Computed values

At the GFN1-xTB (tight binding) level, monoclinic Al6GaNAs6 [No. 8] (uniaxially strained by +2.4% along [100]) shows an energy relative to the unstrained cell of 1.817 meV/atom and a uniaxial stress, positive in tension of 1.257 GPa.

At the SevenNet-0 (machine-learned potential) level, Ba2MgS3 [P-3m1] (remark: without LO-TO splitting) shows a highest zone-center phonon of 263 cm-1.

At the r²SCAN level, trigonal LiRbGeF6 [No. 149] (under biaxial strain of +1% in the (11-20) plane) shows a median energy of the optical transitions of 16.85 eV, an energy relative to the unstrained cell of 0.132 meV/atom and a mean in-plane stress, positive in tension of 0.539 GPa.

According to GAM, trigonal Hg4STe3 [No. 156] (remark: without LO-TO splitting) has a highest zone-center phonon of 204 cm-1.

According to PET-OMAD-S (machine-learned potential), ε-SnCu3 [No. 59] (uniaxially strained by +1.2% along [010]) has a volume of 13.8 Å³/atom. Experimentally, unstrained SnCu3 (Pmmn) has a volume of 14.05 Å³/atom (diffraction).

According to PBEsol+D3(BJ), cubic Cu3Ge [No. 221] has a volume of 11.8 Å³/atom.

According to r²SCAN+D3(BJ), InSnS [R-3m] has a calculated band gap of 0.00 eV.

At the GGA-PBEsol level, delafossite AlCuO2 [No. 166] (+3% axial strain along [1-100] at fixed cross-section) shows an energy relative to the unstrained cell of 7.090 meV/atom and a uniaxial stress, positive in tension of 8.234 GPa.

At the GGA-PBEsol level, trigonal NbTaSi3C5 [No. 156] (+2% axial strain along [1-100] at fixed cross-section) shows a calculated band gap of 0.00 eV.

At the GGA-PBEsol level, SnInO4 [I-4m2] (-3.6% biaxial strain in the (110) plane, other dimensions held) shows a density of states within about 0.2 eV of the Fermi level of 1.009 states/eV per atom, an energy relative to the unstrained cell of 32.17 meV/atom and a mean in-plane stress, positive in tension of -10.29 GPa.

According to GGA-PBEsol, tetragonal AlAu6Co [No. 123] (remark: not the ground state) has a lattice constant a of 4.071 Å, a lattice constant c of 7.725 Å, a density of 16.45 g/cm³ and a mean distance to the nearest neighbour of 2.798 Å.

According to r²SCAN, monoclinic NiNb2HfSi4 [No. 6] has a formation energy of -0.50 eV/atom.

According to PET-OMAD-S (machine-learned potential), cubic Zn3MgSe4 [No. 215] has a shear modulus (Hill average) of 23.50 GPa, a Young's modulus (Hill average) of 62.00 GPa, an elastic constant C11 of 76.67 GPa, an elastic constant C12 of 47.24 GPa, an elastic constant C44 of 32.17 GPa and a Poisson's ratio (Hill average) of 0.319.

According to LAK, rhombohedral AgCa2LiCl6 [No. 146] (P = 0.5 GPa) (remark: doubtful) has a hole mass (harmonic mean over directions) of 4.036 m_e.

According to PET-OMat-S (machine-learned potential), rhombohedral Ir3Ce [No. 166] (uniaxially strained by +0.8% along [11-20]) has an energy relative to the unstrained cell of 0.398 meV/atom and a uniaxial stress, positive in tension of 1.102 GPa.

At the GGA-PBEsol level, Nb2WMo4 [Fmm2] (+3.6% uniaxial strain along [010], other dimensions held) shows a calculated band gap of 0.00 eV.